We ran rev-vdW-DF2 on Sn2PtSSe5 [#8] and found that its a-axis length is 13.84 Å, its unit-cell edge length b is 3.784 Å, its unit cell dimension c is 8.772 Å, its crystal density is 6.400 g/cm^3, its avg. NN distance rNN is 2.586 Å and its cell angle beta (conventional cell) is 103.9 degrees. When Zr5Al2C3 [#12] is calculated with DFT (PBEsol), the a-axis length is 5.717 Å, the unit-cell edge length b is 3.300 Å and the unit cell dimension c is 17.27 Å. When the B_C defect (next to 2 Mn and 4 Nb) in NbMnC [#30] (1-in-8 replacement) is calculated with DFT (PBEsol), the a-axis length is 5.129 Å, the unit-cell edge length b is 4.609 Å, the unit cell dimension c is 5.919 Å, the average distance from the dopant site to its 6 nearest neighbors is 2.125 Å and the lattice volume change on a per-atom basis is 0.427 %. When Ge substituting for Al (site 1 of 3) in InAl3O6 [R3] (1 in 12) is calculated with DFT (PBE), the a-axis length is 5.043 Å, the unit cell dimension c is 13.49 Å, the average distance from the dopant site to its 6 nearest neighbors is 2.061 Å and the lattice volume change on a per-atom basis is 1.748 %. When In substituting for Sn in Ba2Sn [Pnma] (1 in 8) is calculated with DFT (PBEsol), the a-axis length is 8.188 Å, the unit-cell edge length b is 5.639 Å, the unit cell dimension c is 10.65 Å, the average distance from the dopant site to its 9 nearest neighbors is 3.683 Å and the lattice volume change on a per-atom basis is -1.371 %. When MgZn2O3 [#146] is calculated with DFT (PBEsol), the a-axis length is 5.631 Å, the unit cell dimension c is 15.52 Å, the crystal density is 4.747 g/cm^3, the avg. NN distance rNN is 1.970 Å and the average distance between Mg and its 4 nearest neighbours is 1.971 Å. When ScCoSn [#69] is calculated with DFT (PBEsol), the a-axis length is 5.389 Å, the unit-cell edge length b is 8.504 Å, the unit cell dimension c is 9.017 Å, the crystal density is 7.156 g/cm^3, the avg. NN distance rNN is 2.648 Å and the shortest interatomic distance is 2.627 Å. We ran DFT (PBEsol) on HfSnO4 [#47] and found that its a-axis length is 3.200 Å, its unit-cell edge length b is 6.784 Å, its unit cell dimension c is 6.795 Å, its crystal density is 8.132 g/cm^3, its avg. NN distance rNN is 2.073 Å and its average distance between Sn and its 6 nearest neighbours is 2.075 Å. When the In_Ge defect (site 5 of 7) in Ge7C [#156] (1-in-28 replacement) is calculated with DFT (PBEsol), the a-axis length is 3.829 Å, the unit cell dimension c is 12.84 Å, the mean distance between the dopant and the closest atom is 2.168 Å and the lattice volume change on a per-atom basis is 1.261 %. When AlSc2GaN4 [I4/mmm] is calculated with DFT (PBEsol), the a-axis length is 4.320 Å, the unit cell dimension c is 8.744 Å, the crystal density is 4.937 g/cm^3, the avg. NN distance rNN is 2.130 Å and the average distance between Ga and its 6 nearest neighbours is 2.205 Å. We ran PBE+D3(BJ) on the Si_Ge defect (site 3 of 3) in germanium phosphide [#12] (1-in-18 replacement) and found that its a-axis length is 14.47 Å, its unit-cell edge length b is 3.671 Å, its unit cell dimension c is 8.976 Å, its average distance from the dopant site to its 4 nearest neighbors is 2.337 Å and its lattice volume change on a per-atom basis is -0.369 %. We ran PBE+D3(BJ) on HfZrS4 [#164] and found that its a-axis length is 3.622 Å and its unit cell dimension c is 11.45 Å. When the Mn_Ag defect (site 2 of 3) in NaAgCl2 [#156] (1-in-9 replacement) is calculated with DFT (PBEsol), the a-axis length is 3.973 Å, the unit cell dimension c is 19.11 Å, the average distance from the dopant site to its 6 nearest neighbors is 2.494 Å and the lattice volume change on a per-atom basis is 3.451 %. When calcium nitride bromide [#166] is calculated with DFT (PBEsol), the a-axis length is 3.664 Å, the unit cell dimension c is 20.43 Å, the crystal density is 3.651 g/cm^3, the avg. NN distance rNN is 2.590 Å and the shortest interatomic distance is 2.436 Å. When it is measured, a = 3.717, c = 21.558 Å. When PtNiGeSi [#31] is calculated with DFT (PBE), the a-axis length is 3.568 Å, the unit-cell edge length b is 5.508 Å, the unit cell dimension c is 5.971 Å, the crystal density is 10.03 g/cm^3, the avg. NN distance rNN is 2.392 Å and the shortest interatomic distance is 2.350 Å. We ran DFT (PBEsol) on Mg3CdZn2O6 [#1] and found that its a-axis length is 3.310 Å, its unit-cell edge length b is 5.254 Å and its unit cell dimension c is 8.797 Å. When a sheet of GeSb2SeTe3 is calculated with DFT (PBEsol), the a-axis length is 4.140 Å and the z_max − z_min of the atomic positions is 10.63 Å. When N substituting for S in PbSnSSe [R3m] (14.3% N) is calculated with DFT (PBE), the a-axis length is 4.235 Å, the unit cell dimension c is 20.99 Å, the average distance from the dopant site to its 6 nearest neighbors is 2.844 Å and the lattice volume change on a per-atom basis is -1.560 %. When HInO2 [#31] is calculated with DFT (PBE), the a-axis length is 3.336 Å, the unit-cell edge length b is 4.651 Å and the unit cell dimension c is 5.373 Å. Experiment gives it a = 3.27, b = 4.56, c = 5.26 Å (diffraction, on the paper's own axes). We ran DFT (PBEsol) on the P_Te defect (next to 3 Cd and 1 Mg) in MgCd5Se3Te3 [#156] (1-in-9 replacement) and found that its a-axis length is 4.395 Å, its unit cell dimension c is 21.76 Å, its average distance from the dopant site to its 4 nearest neighbors is 2.483 Å and its lattice volume change on a per-atom basis is -2.073 %. When Cd substituting for Ag (site 2 of 3) in LiAg2Br3 [P2/m] (1 in 8) is calculated with DFT (PBEsol), the a-axis length is 5.661 Å, the unit-cell edge length b is 5.668 Å, the unit cell dimension c is 8.941 Å, the average distance from the dopant site to its 6 nearest neighbors is 2.889 Å and the lattice volume change on a per-atom basis is 1.851 %. When Cd2HgZnTe4 [#82] is calculated with DFT (PBE), the a-axis length is 6.518 Å and the unit cell dimension c is 13.02 Å. When TiMoS3Se [#156] is calculated with r2SCAN+D3(BJ), the a-axis length is 3.281 Å and the unit cell dimension c is 12.27 Å. When the Ga_Si defect (site 3 of 3) in moissanite-6H (silicon carbide) (1-in-24 replacement) is calculated with DFT (PBEsol), the a-axis length is 3.085 Å, the unit cell dimension c is 15.19 Å, the average distance from the dopant site to its 4 nearest neighbors is 1.991 Å and the lattice volume change on a per-atom basis is 0.741 %.